Simulation summary

- CoNiGeSi (No. 11): MACE-MPA-0 (machine-learned potential) average volume per atom 12.7 Å^3/atom
- LaNi2SiGe (No. 42): PET-OMat-S (machine-learned potential) average volume per atom 16.9 Å^3/atom
- CuAgBr2 (R3m): PET-OMAD-S (machine-learned potential) average volume per atom 24.9 Å^3/atom
- K2S3 (No. 36): r2SCAN+D3(BJ) average volume per atom 26.3 Å^3/atom [measured: volume 27.08 Å³/atom (diffraction)]